Calculated properties

In experiments on Li2ZnGeS4 (Pc), the volume is 19.84 Å³/atom (296 K, diffraction). Li2ZnGeS4 (I-42m, no. 121) was studied in PET-MAD-S 1.6 (machine-learned potential), where its volume per atom equals 19.7 Å³ per atom.
the Cd-Zr-Ir-Ni compound CdZrIrNi (No. 216) was studied in DFT (PBEsol), where its volume per atom equals 16.0 Å³ per atom.